DFT results

We ran PBE+rVV10L on a sheet of MoSSe (+3.6% uniaxial strain along a shortest lattice vector) and found that its computed band gap is 1.38 eV.
We ran LDA on TiMo₂Co₂Si₃ in Cmcm (at 6 GPa) and found that its density of states within about 0.4 eV of the Fermi level is 0.506 states/eV per atom.
We ran PBEsol on AlInGa₂S₆ in R3 and found that its lattice constant a is 6.224 Å, its lattice constant c is 16.80 Å, its density is 4.186 g/cm³, its mean distance to the nearest neighbour is 2.412 Å, its shortest distance from In to its first shell of neighbours is 2.523 Å and its longest distance from In to its first shell of neighbours is 2.687 Å.
When Li3SbO4 in Pmn21 is calculated with PBE, the volume is 11.8 Å³ per atom. Experiment gives Li3SbO4 (P2/c) a volume of 9.49 Å³/atom (293 K, diffraction).